At the r²SCAN+rVV10 level, NbNi3 (Pmmn) shows an a-axis length of 4.202 angstrom, a unit-cell parameter b of 5.048 angstrom and a cell length c of 4.499 angstrom. Experimentally, NbNi3 (Pmmn) has a = 4.25, b = 5.11, c = 4.54 Å (diffraction, on the paper's own axes).

At the AM05 level, α-As2Te3 (C2/m) shows an a-axis length of 14.471 angstrom, a unit-cell parameter b of 4.016 angstrom, a cell length c of 9.812 angstrom and an interaxial angle β of 95.43 deg. Experimentally, it has a = 14.4 Å (300 K, on the paper's own axes).